## SbBr3 (space group Pnma)
r²SCAN+rVV10 results
volume per atom: 33.2 Å^3/atom
observed: volume 34.31 Å³/atom (diffraction)

## Ba₆CoSc₂Ta₃O₁₈ (space group P3̄m1, No. 164)
r²SCAN+rVV10 results
D_calc: 7.47 g/cc
decomposition energy ΔE_d (compound minus competing phases): 22 meV per atom
cohesive energy of the solid: 6.76 eV per atom

## Ga2GeSe (space group R3m)
HSE06 results
D_calc: 4.98 g/cc
decomposition energy ΔE_d (compound minus competing phases): 68 meV per atom

## BONH2 (space group P21/c)
HSE06+D3 results
theoretical band gap: 6.05 eV

## ordered MgSe₀.₅S₀.₅ (space group R3̄m, No. 166), temperature: 300
Boltzmann equation in PET-MAD, on a structure that the potential relaxed and DFT didn't results
proportion of lattice thermal conductivity due to interband phonon tunnelling at 300 K (Boltzmann transport, machine-learned interatomic potential): 4.33 %
relative contribution of four-phonon processes to the scattering of heat-carrying modes at 300 K, from the Boltzmann transport equation with a machine-learned potential: 11.3 %
κ-weighted median phonon MFP (MLIP, BTE, 300 K): 14.2 nm
a-axis lattice thermal conductivity at 300 K (BTE, machine-learned potential): 5.14 W/(m K)
b-axis lattice thermal conductivity at 300 K (machine-learned interatomic potential, phonon BTE): 5.14 W/(m K)
c-axis κ_lat at 300 K from Boltzmann transport with a machine-learned force field: 5.19 W/(m K)

## Be₄GeO₆ (space group P3, No. 143)
HSE06 results
theoretical minimum direct energy gap: 6.86 eV
theoretical E_gap with SO coupling: 6.53 eV
D_calc: 3.62 g/cc
decomposition energy ΔE_d (compound minus competing phases): 104 meV per atom

## Mg₃NiAs₂ (space group P6₃mc, No. 186)
a learned potential, on a structure that the potential relaxed and DFT didn't results
V_MLIP (MLIP-relaxed geometry, not DFT-relaxed): 17.82 Å^3/atom
MLIP formation energy (MLIP-relaxed structure, no DFT relaxation): -0.529 eV per atom
ML-potential decomposition energy (negative if stable, structure relaxed by the potential and not by DFT): 132 meV per atom

## Sm₂VO₅ (space group Pnma, No. 62), temperature: 300
r²SCAN+U results
Γ_4ph/Γ_total of heat-carrying phonons at 300 K (r2SCAN+U, BTE): 3.9 %
mean free path at which the normalized cumulative κ_ph reaches 0.5 at 300 K in r²SCAN+U BTE calculations: 73.5 nm